Simulation summary

HSE06 run on NiAgCu₆ intermetallic (Pmm2, no. 25), biaxially strained by +1% in the (010) plane finished: calculated band gap = 0.0 eV
r2SCAN run on Zr₂TiRh₃ intermetallic (Immm, no. 71), [001] axis strained uniaxially by +3% finished: longest distance from Ti to its first shell of neighbours = 2.665 Å, mean transverse strain = -0.900 %
PBEsol run on samarium gold oxide (SmAuO₃) (Pm-3m, no. 221) finished: spin polarisation near the Fermi level = 92.25 %, largest spin moment on one atom = 5.339 μB
r2SCAN+rVV10 run on potassium lanthanum tin oxide (KLaSn₂O₆) (I-42m, no. 121) finished: mean electron effective mass = 0.33 electron masses
r2SCAN run on Ca2 Cu1 Ge1 Ni3 Si1 (P3m1, no. 156) finished: volume = 17 Å³ per atom
PBEsol run on Ag1 La4 Ni8 Pd1 Sb6 (I-42m, no. 121) finished: formation energy = -0.7 eV per atom
r2SCAN run on tin monosulfide (SnS), sheet, with the lattice vectors of SnSe (remark: doubtful: it relaxed to a cell whose proportions differ from the given one's by over 8%) finished: hole mass (harmonic mean over directions) = 1.028 m_e
MS-PBEl run on lanthanum iridium germanide (La₄Ir₃Ge) (Pmm2, no. 25), P = 6 GPa finished: density of states within about 0.2 eV of the Fermi level = 0.541 states/eV per atom
PET-OMat-S (machine-learned potential) run on molybdenum iron gold nitride (MoFe₂AuN) (P4/mmm, no. 123) finished: volume = 13 Å³ per atom
HSE06+D3 run on C1 O1 Te1 (R3m, no. 160), uniaxial [11-20] strain of +2%, laterally clamped (remark: doubtful: the differences between the cells may be largely numerical noise or rounding) finished: lowest optical phonon at the zone centre (negative if imaginary) = 67.60 cm⁻¹
HSE06 run on rubidium calcium hydride (Rb₂CaH₄) (I4/mmm, no. 139) finished: mean electron effective mass = 0.74 electron masses
LDA run on Be1 Pb3 S1 Te3 (R3m, no. 160) finished: mean electron effective mass = 1.12 electron masses
PBEsol run on Ir1 Li1 O6 Si2 (R3, no. 146) finished: volume = 9 Å³ per atom
rev-vdW-DF2 run on 3R-MoS2 (R3m), +4.5% shear strain between [1-100] and [0001] finished: calculated band gap = 0.8 eV
r2SCAN+D3(BJ) run on iodine pentafluoride (IF₅) (Cmc2₁, no. 36) finished: volume = 16 Å³ per atom [measured: IF5 (C2/c): volume 15.91 Å³/atom (diffraction)]
r2SCAN run on ScRh4Al3 (R-3m) finished: density = 7.974 g/cm³, mean distance to the nearest neighbour = 2.563 Å, lattice constant a = 4.295 Å, lattice constant c = 21.02 Å, mean distance from the Al site to its first shell of neighbours = 2.758 Å
r2SCAN+rVV10+SOC run on Hf4ZrS5Se5 (P3m1) finished: calculated band gap = 0.4 eV
PBEsol+D3 run on hexagonal zinc telluride (P6₃mc, no. 186), biaxially strained by -1.5% in the (11-20) plane finished: volume = 28 Å³ per atom [measured: unstrained ZnTe (P63mc): volume 27.59 Å³/atom (diffraction)]
HSE06 run on Ag₅Cu₂ intermetallic (I4/mmm, no. 139) finished: volume = 16 Å³ per atom
r2SCAN run on lanthanum tin sulfide (La₆Sn₃S₂) (I4/mmm, no. 139) finished: density of states within about 0.4 eV of the Fermi level = 0.593 states/eV per atom
rVV10 run on CH₃F (P2₁/c, no. 14) finished: mean electron effective mass = 1.07 electron masses
PBEsol+U run on EuCuTeF (P4/nmm) finished: calculated band gap = 1.2 eV
DD-RSH-CAM run on C10H10Cl2HgN6O2 (P-1), at 0.5 GPa finished: calculated band gap = 5.8 eV
OFR2 run on YCoMn intermetallic (Pmma, no. 51) (remark: doubtful: it includes the strain energy of another functional's geometry) finished: formation energy = 0.0 eV per atom